Simulation summary

Q: What does PET-OMat-S (machine-learned potential) give for half-Heusler VCoSn (space group F-43m)?
A: The isotropic aggregate VP is 5.060 km s⁻¹, the transverse elastic wave velocity in the polycrystal is 2.422 km s⁻¹ and the Debye characteristic temperature from elastic data is 319.9 K.

Experimentally, TiC (Fm-3m) has a volume of 10.13 Å³/atom (diffraction).
Task: estimate the PET-OMAD-S (machine-learned potential) result for rock-salt TiC (space group Fm-3m).
Answer: volume per atom 9.9 A^3/atom

Q: What does DFT-PBEsol give for YAu (space group Pm-3m) (on the lattice of LuAu)?
A: The mean density of states in a window of roughly ±0.2 eV centred on EF is 0.624 states/eV per atom, the mean magnitude of the group velocity on the Fermi surface is 6.076 10⁵ m/s, the direction-averaged Drude plasma frequency is 5.682 eV and the orientation-averaged ρλ product is 10.62 10⁻¹⁶ Ω m².

Q: What does DFT-PBEsol give for K2SrC2O6 (space group R-3m)?
A: The volume per atom is 14.8 A^3/atom.

Q: What does DFT-PBEsol give for AlBPSb (space group P3m1)?
A: The B0 is 91 GPa.

Q: What does DFT-PBEsol give for NaAsCO (space group R3m)?
A: The lowest zone-centre optic mode frequency (negative when imaginary) is 10.60 1/cm, the average high-frequency dielectric constant is 2.587, the directionally averaged long-wavelength refractive index is 1.608 and the birefringence Δn (ne − no) is 0.152.

Q: What does WC give for gamma-VH2 (space group Fm-3m)?
A: The mean density of states in a window of roughly ±0.2 eV centred on EF is 0.456 states/eV per atom, the mean magnitude of the group velocity on the Fermi surface is 3.534 10⁵ m/s, the direction-averaged Drude plasma frequency is 5.154 eV and the orientation-averaged ρλ product is 7.053 10⁻¹⁶ Ω m².

Q: What does SCAN give for GaBP2 (space group P3m1)?
A: The electron effective mass m* is 0.31 m₀.

Measurements on Al2GaN3 (alloy, P63mc) find a band gap of 4.87 eV (film, optical transmittance and reflectance).
Task: estimate the DFT-HSE06 result for Al2GaN3 (space group P-3m1).
Answer: calculated lowest direct band-gap energy E_dir 5.545 eV

Q: What does DFT-PBEsol give for antifluorite Rb2Se?
A: The calculated lowest direct band-gap energy E_dir is 2.180 eV.

Task: estimate the PET-OMat-S (machine-learned potential) result for CoAuAl2 (space group Fm-3m).
Answer: lowest zone-centre optic mode frequency (negative when imaginary) 98.80 1/cm

Task: estimate the DFT-r2SCAN result for WAlN2 (space group P3m1).
Answer: ΔEf -0.73 eV/atom